Computed values

Compound & Space group & lab value & Theory & Speed of sound (longitudinal, polycrystalline) [km s⁻¹] & Transverse wave speed cT in a polycrystalline solid [km s⁻¹] & Debye temperature from elastic constants [K] \\
\hline
Zr3TiRe8 & P3m1 & - & DFT (PBEsol) & 4.968 & 2.205 & 289.4 \\
CdTe & - & longitudinal speed of sound 3.4 km/s (zincblende, 300 K), transverse speed of sound 1.7 km/s (zincblende, 300 K), Debye temperature 160 K (cubic) & PBE+D4 & 3.151 & 1.486 & 152.0 \\
InGa4AlN6 & P3 & - & GFN1-xTB (tight binding) & 5.486 & 2.970 & 415.1 \\
Si & - & longitudinal speed of sound 9 km/s (cubic), transverse speed of sound 5.84 km/s (approximate), Debye temperature 650 K (diamond) & DFT (PBEsol) & 8.704 & 5.152 & 625.1 \\
Sn3Ge5 & P-43m & - & DFT (PBEsol) & 4.240 & 2.428 & 266.5 \\
Ge5C3 & P-43m & - & MACE-MPA-0 (machine-learned potential) & 6.737 & 3.252 & 445.4 \\
B1 AlN & - & AlN (P63mc): longitudinal speed of sound 10570 m/s, transverse speed of sound 6.396 km/s (single crystal, average of measured single-crystal elastic constants), Debye temperature 1000 K (calorimetric, Debye fit to Cp over wide temperature range) & DFT (PBE) & 11.54 & 7.285 & 1171 \\
cubic Ag2O & - & Debye temperature 90 K & MACE-MPA-0 (machine-learned potential) & 3.098 & 0.717 & 91.68 \\